Computed values

Formula  Symmetry  Case  lab value  Theory  Remark  Total magnetic moment per atom [μB/atom]
SbNiF6  No. 148  -  -  TM  -  0.1
IrCo3  No. 44  +1.6% biaxial strain in the (001) plane, other dimensions held  -  r2SCAN  -  1.5
PuSb (plutonium monoantimonide)  No. 225  -  saturation moment per atom 0.34 μB (single crystal, 5 K, SQUID magnetization)  r2SCAN  -  2.5
MgCo3V4O12  No. 204  -  -  BEEF-vdW  -  0.4
MnFe3B4  No. 12  -  -  PBEsol  -  0.7
Cs2CrBr6  No. 225  -  -  WC  -  0.2
OsInO4  No. 14  -  -  r2SCAN  -  0.4
CrGeO4  No. 113  on the lattice of MoGeO4  -  TPSS  -  0.3
CaSmPd2As2  No. 164  -  -  PBEsol+SOC  -  0.9
Rb2VCl2Br4  No. 139  spins up-up-down  -  rMS-RPBEl  -  0.0
Mn2PtPdNi2  No. 123  at 4 GPa  -  vdW-DF-cx  -  1.5
AmP  Fm-3m  -  -  AM05  -  3.0
LaMnPtGe2  No. 119  -1% biaxial strain in the (001) plane  -  mBEEF  -  0.0
Mg6MnAs2  P-62m  +0.75% uniaxial strain along [0001]  -  LDA  -  0.4
CuSnO2  No. 74  -  -  LDA  not the ground state  0.0
Cr2Co3Cu  No. 123  -  -  LDA  -  0.0
Fe2CoPd  No. 65  +1.5% biaxial strain in the (001) plane, other dimensions held  -  PBEsol  -  1.9
Mn3AlTe6  Pm  at 1.5 GPa  -  LDA  -  0.9
HfMnCoPt  No. 47  -1% biaxial strain in the (001) plane  -  PBEsol  -  0.9
Fe3RhPt2  No. 156  -  -  PBEsol  -  1.4
NdGaO3  Pnma  +3% biaxial strain in the (001) plane  -  PBE0  -  0.6
NbMnGaC  No. 187  -  -  WC  -  0.2
Gd2CoAl4Sn2  I4/mmm  -  -  r2SCAN  -  1.6
Be5Fe  No. 216  +1.5% uniaxial strain along [001]  -  r2SCAN  -  0.3
MnFe11Ir4  No. 221  -0.8% biaxial strain in the (001) plane  -  PBEsol  -  2.1
MnIr3  No. 63  -  -  vdW-DF2  -  0.0
CsRbMgCrH6  No. 156  spins alternating (10-11) planes  -  HSE06  -  0.0
Nb2MnFeIr2Al2  No. 115  +1.5% biaxial strain in the (001) plane  -  MS1  -  0.1
UAuP2  I4/mmm  -  -  LDA  doubtful  0.0
Ti2FeIr2PdZnGa  No. 24  -1.2% uniaxial strain along [100]  -  vdW-DF2  -  0.0
U2NiZnSn2  No. 187  +3% biaxial strain in the (0001) plane  -  r2SCAN  -  1.1
TiMnFePt  No. 216  +2.25% biaxial strain in the (001) plane, other dimensions held  -  r2SCAN  doubtful  1.3